Calculated properties

rutile GeO2 (P42/mnm) by rigid-ion Morse (force field) → volume per atom 9.4 Å³ per atom [measured: volume = 9.23 Å³/atom (diffraction)]
hexagonal Ag₃Cd (#194) by SevenNet-0 (machine-learned potential) → volume per atom 18.7 Å³ per atom
ScTaGe4 (F222) by PBE → volume per atom 17.2 Å³ per atom
monoclinic ordered Hf₀.₅Zr₀.₅Sn₀.₅Ge₀.₅O₄ (#6) by PBEsol → volume per atom 11.7 Å³ per atom
monoclinic CuAg₄Al (#6) by PET-MAD-S 1.6 (machine-learned potential) → volume per atom 16.0 Å³ per atom
hexagonal Hf₂ZrTa₃N₆ (#189) by PET-OMat-S (machine-learned potential) → volume per atom 11.2 Å³ per atom
Tl3NbSe4 (I-43m) by PET-MAD-S 1.6 (machine-learned potential) → volume per atom 31.7 Å³ per atom
FeB-type TiSi by r2SCAN → volume per atom 14.7 Å³ per atom
trigonal ordered Ga₀.₅Al₀.₅P₀.₅Sb₀.₅ (#156) by PBEsol → volume per atom 24.5 Å³ per atom
hexagonal CsMgCl3 (P63/mmc) by PBE+D3(BJ) → volume per atom 28.7 Å³ per atom
Ni2SbAs (P-6m2) by MACE-MPA-0 (machine-learned potential) → volume per atom 16.2 Å³ per atom
tetragonal Th₃Ge₂ (#127) by PBEsol → volume per atom 25.5 Å³ per atom [measured: volume = 26.51 Å³/atom (diffraction)]
Hf2Ga (I4/mcm) by PBEsol → volume per atom 19.1 Å³ per atom [measured: volume = 19.74 Å³/atom (diffraction)]
trigonal SnC₃Si₂₀ (#156) by GFN1-xTB (tight binding) → volume per atom 19.3 Å³ per atom
trigonal ordered W₀.₅Mo₀.₅SeS (#156) by MACE-MPA-0+D3(BJ) (machine-learned potential) → volume per atom 19.1 Å³ per atom
orthorhombic Al₂B₂Sb₃P (#42) by PBEsol → volume per atom 21.1 Å³ per atom